Computed values

revPBE predicts that tetragonal TbPO4 has an atomic volume of 12.7 Å^3/atom. Experiment gives it a volume of 12.19 Å³/atom (diffraction).
MS2 gives cubic perovskite CsCaCl3 (Pm-3m, cubic) a unit-cell edge length a of 5.413 angstrom. In the lab, it shows a = 5.399 Å (cubic perovskite, 260 K, neutron powder diffraction).
vdW-DF2 predicts that Tl2Hg3Te4 (C2/c) has a ΔE_f of -0.12 eV/atom.
PBEsol predicts that alpha-CsCl (Pm-3m) has a zone-center transverse-optic mode frequency ω_TO of 92.8 cm-1. In experiments on CsCl (Pm-3m), the zone-centre TO phonon is 101 cm⁻¹ (table mostly at 300 K).
HSE06 gives La4FeSb2S10 (Pbcm) an atomic volume of 22.6 Å^3/atom. In experiments on it, the volume is 22.43 Å³/atom (293 K, diffraction).
r2SCAN gives rhombohedral KIO3 (remark: of the electrons alone, at long wavelengths) a refraction index of 1.85 and a linear birefringence of 0.137. Measurements on KIO3 (P1) find a refractive index of 1.6967 (single crystal, at 589.3 nm, least principal value).
revPBE gives antifluorite Rb2O (Fm-3m) a unit-cell edge length a of 7.016 angstrom. In the lab, Rb2O (Fm-3m) shows a = 6.74 Å (diffraction).
G0W0 and the Wannier-Mott model, for the lowest exciton, which may be dark or indirect predicts that iridarsenite (IrAs2) (P21/c) (on the r2SCAN structure) (remark: estimated for the indirect exciton, with the direct one at 1.52 eV, and with the binding by the Wannier–Mott model) has a calculated E_g^opt of 1.20 eV. Measurements on IrAs2 (P21/c) find an optical gap of 1.0 eV (298 K, approximate).